DFT results

Measurements on TiCd (P4/nmm) find a volume of 18.88 Å³/atom (diffraction).
Q: What does PBE give for TiCd in P4/nmm, tetragonal?
A: The atomic volume is 19.2 A^3/atom.

Task: estimate the PBE result for a (0001)-oriented surface of BaPt$_2$ in P6/mmm, hexagonal.
Answer: E$_{vac}$ − E$_F$ 1.75 eV

Q: What does r2SCAN give for CuGaO$_2$–CuAlO$_2$ alloy (5% CuAlO$_2$) doped with Ca to 10^17.7 cm⁻³, grown at 650 °C, anion share 0.5, copper share 0.6 and a hydrogen partial pressure of 10^0 bar, with a post-growth anneal at 500 °C (remark: hydrogen from H2 or its compound with the anion, whichever gives it the lower chemical potential; an upper limit)?
A: The decimal logarithm of the compensation charge density in cm⁻³ is 12.

Q: What does DD-RSH-CAM give for Si(BO3)Cl in Cc?
A: The calculated DD-RSH-CAM band gap is 10.53 eV.

Q: What does r2SCAN+D4 give for boron fluoride oxide in Pca2$_1$, orthorhombic?
A: The barrier height for layer gliding is 3.41 meV/Å² and the interlayer slip barrier (harder-to-shear interface if there are two) is 3.41 meV/Å².

Task: estimate the r2SCAN result for Cu$_{11}$Mg$_3$Al$_{19}$Te$_{37}$ in P1, triclinic.
Answer: ΔE$_f$ -0.51 eV per atom

Q: What does r2SCAN give for HfO2: monoclinic HfO2 with 1 F, 3 O and 1 Si added, and 1 Hf removed, in charge state −1, structure a9b1e9?
A: The total energy change from the initial state is 0.23 eV.

Task: estimate the PBE result for the (211) surface of La5Tl3 in I4/mcm.
Answer: surface energy 0.75 J m-2

Task: estimate the r2SCAN+rVV10 result for defect chalcopyrite cadmium aluminum sulfide.
Answer: ΔE$_f$ -1.15 eV per atom

Task: estimate the DD-RSH-CAM, with the vacuum from r2SCAN+rVV10 result for a (110)-oriented surface of LiTl$_3$Cl$_6$ in Fm$\bar{3}$m, cubic.
Answer: ionisation energy (DD-RSH-CAM) 8.92 eV and EA (DD-RSH-CAM) 4.92 eV

Q: What does r2SCAN+rVV10 give for YbPtGe in Pnma, orthorhombic?
A: The atomic volume is 18.8 A^3/atom.

Task: estimate the a learned potential, on slabs that it relaxed and DFT didn't result for β-barium fluorozirconate.
Answer: area-weighted surface energy of the Wulff shape (MLIP-relaxed slabs, no DFT relaxation) 0.48 J m-2, area fraction of the dominant facet family in the Wulff shape (MLIP-relaxed slabs, no DFT relaxation) 34 %, flatness of the equilibrium crystal shape from slabs relaxed with a machine-learning potential rather than DFT 1.52, equilibrium morphology elongation (slabs optimised with an ML potential, not with DFT) 1.14 and sphericity Ψ of the Wulff construction from slabs optimized with a machine-learned interatomic potential and not with DFT 0.88